compound & space group & case & observed & theory & remark & result \\
\hline
PbAu2PSb & Amm2, #38 & +4.5% equibiaxial strain in (001), other strain components zero & - & PBE & - & mean distance to the nearest neighbour 2.578 Å; shortest distance from Sb to its first shell of neighbours 2.608 Å; longest distance from Sb to its first shell of neighbours 2.708 Å \\
Hf2ZrVO8 & Cmmm & - & - & WC & doubtful: it includes the strain energy of another functional's geometry & energy of formation -3.15 eV per atom \\
Ga4PN3 & P-43m, #215 & biaxial ε∥ = -2%, (111) plane & - & PBEsol & - & lattice constant a 4.696 Å; density 5.646 g/cm³; mean distance to the nearest neighbour 2.005 Å; shortest distance from Ga to its first shell of neighbours 1.973 Å; longest distance from Ga to its first shell of neighbours 2.208 Å; strain normal to the (111) plane 1.060 % \\
Cu2OSe & P-6m2, #187 & - & - & HSE06 & - & largest spin moment on one atom 0.319 μB \\
E-phase NiTiSi & - & - & volume 13.19 Å³/atom (diffraction) & MACE-MPA-0 (machine-learned potential) & - & volume 13.3 Å³ per atom \\
LaCN & C2/m, #12 & - & - & MACE-MPA-0 (machine-learned potential) & - & lowest optical phonon at the zone centre (negative if imaginary) -148.8 cm⁻¹ \\
ScGa2PO7 & Cm & +1.5% uniaxial strain along [010], other dimensions held & - & PET-OMat-S (machine-learned potential) & - & energy relative to the unstrained cell 1.248 meV/atom; uniaxial stress, positive in tension 2.207 GPa \\
TaFeSr2O6 & P4/mmm, #123 & strained +2.25% in shear between [100] and [001] & - & PBEsol & - & mean distance to the nearest neighbour 2.090 Å; shortest distance from Ta to its first shell of neighbours 1.960 Å; longest distance from Ta to its first shell of neighbours 1.962 Å \\
Cd2SSe & P4/mmm, #123 & - & - & revPBE & - & energy of formation -0.51 eV per atom \\
GaInAs2 & P3m1, #156 & biaxial ε∥ = -1.6%, (0001) plane & unstrained Ga0.5In0.5As (alloy, F-43m): band gap 0.75 eV & PBE0 & - & calculated band gap 1.05 eV \\
NiPdRu2Si4 & Pm, #6 & - & - & MACE-MPA-0 (machine-learned potential) & - & bulk modulus 172 GPa \\
AuBaTeF & P4/nmm, #129 & - & - & PBEsol & - & density 8.565 g/cm³; mean distance to the nearest neighbour 2.743 Å; lattice constant a 4.525 Å; lattice constant c 9.107 Å; mean distance from the Au site to its 4 nearest neighbours 2.829 Å \\
Mg5S3SeTe & Imm2, #44 & - & - & PET-OMat-S+D3(BJ) (machine-learned potential) & without LO-TO splitting & top optical phonon 377 cm⁻¹ \\
tetragonal perovskite lead titanium oxide & - & - & - & B3LYP & - & calculated band gap 3.24 eV \\
SnSe2 & - & sheet & - & RPBE & - & electron affinity 4.90 eV \\
MoWO6 & P2_1, #4 & -1.5% uniaxial deformation along [010] & - & PBEsol & - & lattice constant a 3.896 Å; lattice constant b 7.476 Å; density 5.668 g/cm³; mean distance to the nearest neighbour 1.778 Å \\